Simulation summary

formula & space group & case & method & remark & result & experiment \\
\hline
Ge3SnTe4 & R-3m & - & hybrid DFT (HSE06) & - & theoretical band gap 0.21 eV & - \\
C4H10Br2CuN10 & P-1 & - & HSE06+D3(BJ) & - & maximum site-projected spin moment 0.655 μ_B & - \\
Cu4LaSn2 & I4/mcm & - & hybrid DFT (HSE06) & - & E_f -0.36 eV per atom & - \\
Sc2PBi & P63/mmc & - & hybrid DFT (HSE06) & - & bulk modulus B_0 82 GPa & - \\
RbCl (rubidium chloride) & R3m & - & HSE06+BSE & - & lowest direct exciton binding energy 1.050 eV; excitation energy of the lowest-lying bright excitonic state 4.957 eV; refractive index n at 589 nm with electron-hole interaction 1.680 & RbCl (rocksalt, Fm-3m): refractive index 1.49 (single crystal) \\
AgCu2Ga5 & Cm & - & hybrid DFT (HSE06) & - & theoretical band gap 0.00 eV & - \\
VSe2 (vanadium diselenide) & P-3m1 & ferromagnetic (0001) sheets with alternating magnetization & rev-vdW-DF2 & - & average volume per atom 19.6 Å³/atom & - \\
Co7Ni2 & P-31m & - & DFT (LDA) & - & density of electronic states g(E) within roughly 0.2 eV on either side of the Fermi level 1.106 states/eV per atom; near-E_F spin polarization -68.87 %; maximum site-projected spin moment 1.625 μ_B & - \\
gamma-Ba4O9Ta2 & P63/m & - & hybrid DFT (HSE06) & - & theoretical band gap 5.60 eV & - \\
MoO8Ta2 & Cmm2 & - & hybrid DFT (HSE06) & - & photon energy at which the absorption coefficient reaches 10 μm⁻¹ 3.721 eV; R(589 nm) 16.72 %; index of refraction at 589 nm 2.383; optical constant k at λ = 589 nm 0.000; index of refraction at 193 nm 2.099; optical constant k at λ = 193 nm 1.197 & - \\
TaSi2 (tantalum disilicide) & C2/m & - & DFT-PBEsol & - & average volume per atom 16.0 Å³/atom & TaSi2 (P6422): volume 14.47 Å³/atom (diffraction) \\
C7H4I2Se & P21/m & - & r²SCAN+D3(BJ)-ATM & doubtful & relative permittivity ε_r (electronic contribution, averaged over directions) 4.992; directionally averaged long-wavelength refractive index 2.234 & - \\
Al2Cu & I4/mmm & - & N12-SX & - & density of electronic states g(E) within roughly 0.2 eV on either side of the Fermi level 0.297 states/eV per atom; average Fermi velocity 12.86 10⁵ m/s & - \\
Al3AsInN3 & Cm & - & hybrid DFT (HSE06) & - & average volume per atom 16.1 Å³/atom & - \\
Ba3Ag3Cd2InGe6 & F222 & +3.38% shear strain between [010] and [100] & PBEsol+D3(BJ) & - & density of electronic states g(E) within roughly 0.4 eV on either side of the Fermi level 0.281 states/eV per atom & - \\
N (nitrogen) & Cmcm & under 4.5 GPa & rev-vdW-DF2 & - & average volume per atom 14.1 Å³/atom & - \\